Calculated properties

| Formula | Space group | System | Method | Result | lab value |
|---|---|---|---|---|---|
| SiO2 | I41/amd | - | DD-RSH-CAM | computed E$_{g}$^dir 11.83 eV | SiO2 (P42/mnm): optical gap = 8.75 eV (single crystal, 290 K, optical absorption threshold) |
| stannite Cu$_{2}$ZnSiS$_{4}$ | I$\bar{4}$2m | biaxially strained by -1.6% in the (110) plane | HSE06 | computed E$_{g}$^dir 2.534 eV; median energy of optical transitions 7.339 eV; E$_{strained}$ − E$_{unstrained}$ 4.140 meV/atom; average in-plane stress (σ$_{xx}$ + σ$_{yy}$)/2 (tensile > 0) -2.260 GPa | unstrained Cu2ZnSiS4 (wurtz-stannite, Pmn21): smallest direct gap = 3.32 eV (300 K) |
| Ba$_{2}$LuScAu$_{2}$Te$_{6}$ | C2/m | - | r²SCAN | computed E$_{g}$^dir 0.712 eV | - |
| CsAgBr$_{2}$ | P4/nmm | - | HSE12s | computed E$_{g}$^dir 3.742 eV; hole effective mass m$_{h}$* harmonically averaged over directions 0.911 mₑ | - |
| CdPb4S5 | I4/mmm | - | HSE06 | computed E$_{g}$^dir 1.344 eV | - |
| ordered Si$_{0.2}$Ge$_{0.8}$ | R$\bar{3}$m | external pressure of 3 GPa | evGW0@r2SCAN | computed E$_{g}$^dir 1.215 eV | Si0.2Ge0.8 (hexagonal (lonsdaleite, 2H) random alloy, P63/mmc): band gap = 0.57 eV (nanostructure, 4 K, photoluminescence) |
| AuBr$_{3}$ | P2$_{1}$/c | keeping the AuCl$_{3}$ lattice | evGW0@r2SCAN | computed E$_{g}$^dir 1.653 eV | - |
| Na$_{3}$LiB$_{4}$C$_{4}$ | P$\bar{6}$m2 | - | HSE03 | computed E$_{g}$^dir 1.606 eV | - |
| Mg$_{2}$Ga$_{2}$S$_{5}$ | P$\bar{3}$m1 | - | HSE06+D3 | computed E$_{g}$^dir 2.446 eV | - |
| C$_{14}$H$_{9}$I | Pnma | - | DD-RSH-CAM | computed E$_{g}$^dir 4.264 eV | - |
| CdSiF6 | R-3 | - | HSE06 | computed E$_{g}$^dir 7.694 eV | - |
| C$_{6}$H$_{4}$FNO$_{2}$ | P$\bar{1}$ | external pressure of 1.5 GPa | LDA | computed E$_{g}$^dir 3.577 eV | - |
| C6H8N2O2 | P21/c | - | HISS | computed E$_{g}$^dir 3.554 eV; hole effective mass m$_{h}$* harmonically averaged over directions 2.460 mₑ | - |
| ordered MgSe$_{0.125}$Te$_{0.875}$ | Fmm2 | biaxially strained by -1.5% in the (100) plane | r2SCAN+D3(BJ) | computed E$_{g}$^dir 2.926 eV | - |
| YGaO3 | Pm-3m | on the lattice of LaGaO3 | HSE06 | computed E$_{g}$^dir 4.871 eV; hole effective mass m$_{h}$* harmonically averaged over directions 0.801 mₑ | - |
| Bi2Se3 | P31c | - | PBEsol+D3(BJ) | computed E$_{g}$^dir 0.683 eV | Bi2Se3 (tetradymite, R-3m): band gap = 0.27 eV (298 K) |